First-principles data

crystal, space group, method, result, experiment
Mg2CrPd8, C2/m, r²SCAN, highest spin moment in any atom-centred sphere 3.40 μB, -
Pu1 Rb2 Se4 Sn1, "P2/m, #10", r2SCAN+rVV10, highest spin moment in any atom-centred sphere 4.47 μB, -
CaBe2Ge2-type ThCo2P2, -, r²SCAN, highest spin moment in any atom-centred sphere 0.91 μB, -
Ba2 Ir1 O6 Rh1, "C2/m, #12", r²SCAN, highest spin moment in any atom-centred sphere 0.74 μB, -
HfTiZn4, Pmmm, r²SCAN, highest spin moment in any atom-centred sphere 0.62 μB, -
Co2 Nb1 Zr1, "P2_1/m, #11", r²SCAN, highest spin moment in any atom-centred sphere 0.96 μB, -
Cu1 F1 O2, "Pmn2_1, #31", r²SCAN, highest spin moment in any atom-centred sphere 0.51 μB; average spin splitting in the highest 1 eV of occupied states 0.069 eV; splitting between spin-up and spin-down bands averaged over the bottom 1 eV of empty states 0.049 eV; energy of the lowest competing magnetic order relative to the lowest altermagnetic order 3.8 meV per magnetic atom, -
O4 V2 Zn1, "Cm, #8", r2SCAN+U, highest spin moment in any atom-centred sphere 1.51 μB, "O4 V2 Zn1 (Fd-3m): ordered moment = 0.65 μB (for V, in the slightly tetragonal phase below 51 K, at 1.8 K, by neutron diffraction, on a powder)"